## TiCo4Ga (F-43m), in the unit cell of LuCo4Ga
r²SCAN results
remark: doubtful
calculated band gap: 0.00 eV

## rutile germanium(IV) oxide (P42/mnm), +1.6% axial strain in the [001] direction
SevenNet-l3i5 (machine-learned potential) results
volume: 9.8 Å³ per atom
experimental value: unstrained GeO2 (P42/mnm): volume = 9.20 Å³/atom (diffraction)